## cubic GaV₇ (space group Im3̄m, #229)
DFT (r2SCAN) results
largest atomic magnetic moment: 1.23 μ_B
spontaneous magnetization: 0.00 T
abs(P(E_F)): 0.00 %
min(E_non-FM) − E_FM: -28.4 meV per magnetic atom

## tetragonal ZrCrSbO₆ (space group P4₂nm, #102)
r2SCAN+U results
largest atomic magnetic moment: 2.46 μ_B
spontaneous magnetization: 0.00 T
min(E_non-FM) − E_FM: -2 meV per magnetic atom

## CaMo2O4 (space group Pnma)
r2SCAN+U results
largest atomic magnetic moment: 1.67 μ_B
spontaneous magnetization: 0.00 T
min(E_non-FM) − E_FM: -120 meV per magnetic atom

## monoclinic ZnCu₈Sr₇O₁₆ (space group Cm, #8)
hybrid DFT (HSE06) results
largest atomic magnetic moment: 0.65 μ_B
spontaneous magnetization: 0.00 T
min(E_non-FM) − E_FM: -146 meV per magnetic atom

## tetragonal MoPd₂₃Sr₈O₃₂ (space group I4̄m2, #119)
DFT (r2SCAN) results
largest atomic magnetic moment: 0.99 μ_B
spontaneous magnetization: 0.03 T
abs(P(E_F)): 24 %
min(E_non-FM) − E_FM: 10 meV per magnetic atom

## CaFe2O4-type V₂CaO₄
DFT (r2SCAN) results
largest atomic magnetic moment: 1.45 μ_B
spontaneous magnetization: 0.00 T
min(E_non-FM) − E_FM: -25 meV per magnetic atom
observed: ordered moment 1.06 μB (CaFe2O4 type, powder, for V, 4.2 K, neutron diffraction)

## Ag8Hg3Sn4NbSe16 (space group P1)
r2SCAN+rVV10 results
remark: the magnetic order is undecided
largest atomic magnetic moment: 0.43 μ_B
spontaneous magnetization: 0.01 T
min(E_non-FM) − E_FM: 1 meV per magnetic atom

## Zn15IrO12S4 (space group Cm)
DFT (r2SCAN) results
remark: the magnetic order is undecided
largest atomic magnetic moment: 0.48 μ_B
spontaneous magnetization: 0.03 T
min(E_non-FM) − E_FM: -2 meV per magnetic atom